DFT results

crystal  symmetry  case  theory  remark  result  experimental value
As<sub>2</sub>Cs<sub>2</sub>Ga<sub>2</sub>O  C2/m, no. 12  -  r2SCAN+rVV10  -  shear modulus 23 GPa; Young's modulus 56 GPa  -
Au<sub>4</sub>CuGa  Cmmm, no. 65  -  r²SCAN  -  density 15.81 g/cm³; energy above competing phases 22 meV/atom; cohesive energy 3.46 eV/atom; states at Fermi level 0.30 per eV per atom  -
D0a NbNi<sub>3</sub>  -  (021)-oriented surface, spin-restricted  r2SCAN+rVV10  -  surface energy 2.89 J/m2  -
O<sub>20</sub>Sn<sub>7</sub>Ti<sub>3</sub>  Cmmm, no. 65  -  HSE06 (on a learned potential's structures, which DFT didn't relax again where its forces were small, with any size correction from that potential's own relaxations, and in HSE06's lattice)  here with no correction for the supercell's size  migration barrier for O by vacancies along the easiest path, by HSE06 1.42 eV  -
Al<sub>4</sub>CdSSb<sub>4</sub>  R3m, no. 160  (11-20)-oriented surface  the study of adsorption in HSE06 (starting from r2SCAN+rVV10's structures)  -  adsorption energy of O by HSE06 -0.02 eV; adsorption energy of S by HSE06 -0.33 eV; adsorption energy of O less that of S by HSE06 0.31 eV  -
Sc2GeTe4  C2/m  -  PBEsol  -  energy of formation -0.87 eV/atom  -
AlHfMo  Imma, no. 74  (101)-oriented surface  r²SCAN  -  surface energy 2.21 J/m2  -
Sc5Sn2Bi2  Cmce  -  r2SCAN+rVV10  -  bulk modulus 71 GPa  -
La3BiO6  C2/c  (100) surface  r²SCAN  -  surface energy 0.50 J/m2  -
ordered Ta<sub>0.875</sub>Nb<sub>0.125</sub>  I4/mmm, no. 139  (116)-oriented surface  r²SCAN  -  surface energy 2.64 J/m2  -
ordered CuInTe<sub>0.5</sub>S<sub>1.5</sub>  C2, no. 5  -  HSE06  -  computed least direct gap 1.16 eV; computed band gap with spin-orbit coupling 1.10 eV; density 5.11 g/cm³; energy above competing phases 29 meV/atom  -
zinc blende AsGa  -  Cd atom occupying a Ga lattice site  the study of a defect (r2SCAN, against HSE06's band edges)  -  defect's formation energy in mid-gap, under the growth that favours it 0.33 eV  -
GeK<sub>3</sub>Te<sub>3</sub>  C2/m, no. 12  -  r²SCAN  -  shear modulus 9 GPa; Young's modulus 23 GPa  -
double perovskite Ba<sub>2</sub>LiO<sub>6</sub>Re  -  -  r2SCAN+rVV10  -  volume 13.2 Å³/atom  -
CaCu2O4  I41/a  -  r²SCAN  -  density 5.02 g/cm³; cohesive energy 4.54 eV/atom  -
Zn(C2H7ON4)(PO4)  P21/c  -  r2SCAN+rVV10  -  computed band gap 4.95 eV  -
scheelite-type MoO<sub>4</sub>Pb  -  -  r²SCAN  -  depth of the self-trapped electron's level 1.31 eV; electron self-trapping energy 0.49 eV; depth of the level of an electron self-trapped on Mo 1.31 eV  -
Cd2Ge2As3P  C2  (101) surface  r2SCAN+rVV10  -  ionization energy 5.20 eV  -
AcNaS<sub>2</sub>  R-3m, no. 166  -  r²SCAN  -  energy of formation -2.10 eV/atom  -
Ca3Ni2Ga9  Immm  (011) surface, no spin  r2SCAN+rVV10  -  surface energy 1.20 J/m2  -
Cu<sub>3</sub>FeSe<sub>4</sub>  P-43m, no. 215  -  r²SCAN  -  largest atomic moment 3.09 μB; magnetisation 0.21 T; size of the spin polarisation at Fermi level 94 %; lead of parallel spins over the best other order 35 meV per magnetic atom  -
AlRb<sub>6</sub>Sb<sub>3</sub>  P2<sub>1</sub>/m, no. 11  -  r2SCAN+rVV10  -  density 3.79 g/cm³; energy above competing phases -37 meV/atom; cohesive energy 2.28 eV/atom  -
MgTe  F-43m  -  r2SCAN+rVV10  -  volume 33.4 Å³/atom  MgTe (P63mc): volume = 32.42 Å³/atom (diffraction)
Pt2InS3  P-3m1  -  HSE06  -  computed band gap 0.00 eV  -
La<sub>3</sub>Mg<sub>3</sub>Ru<sub>2</sub>  P4/mmm, no. 123  -  r2SCAN+rVV10  -  shear modulus 23 GPa; Young's modulus 59 GPa  -
Ca<sub>6</sub>O<sub>8</sub>V  Fm-3m, no. 225  -  HSE06  -  computed least direct gap 3.03 eV  -
Zr5Si3B  P63/mcm  (21-31) surface  r²SCAN  -  surface energy 2.09 J/m2  -
Ag<sub>4</sub>Pt<sub>7</sub>  R-3m, no. 166  -  r²SCAN  -  volume 15.8 Å³/atom  -
La<sub>2</sub>Ni<sub>3</sub>Zn  R-3m, no. 166  -  r²SCAN  -  energy of formation -0.22 eV/atom  -
B<sub>7</sub>CuFe<sub>8</sub>Li<sub>16</sub>O<sub>32</sub>  C2, no. 5  -  HSE06  the magnetic order is undecided  net moment 0.12 μB/atom  -
Cu<sub>2</sub>SSiTe<sub>3</sub>Zn  P1, no. 1  (101)-oriented surface  r²SCAN  -  surface energy 0.35 J/m2  -
ordered Mg<sub>0.25</sub>Hg<sub>0.5</sub>Cd<sub>0.25</sub>S  I-42m, no. 121  Ag interstitial  the study of a defect (r2SCAN+rVV10, against HSE06's band edges)  -  defect's formation energy in mid-gap, under the growth that favours it 0.57 eV; interstitial's formation energy in mid-gap, from its element 0.57 eV  -